Calculated properties

crystal & space group & case & experiment & functional & calculated bandgap [eV] \\
\hline
Ir2YSi2 & No. 139 & at 9 GPa & Ir2YSi2 (P4/nmm) at ambient pressure: band gap 0 eV (a metal, no gap) & r²SCAN & 0.00 \\
Mn2Fe2PdNi3 & Pmmm & -1.5% uniaxial strain along [010] & - & GGA-PBE & 0.00 \\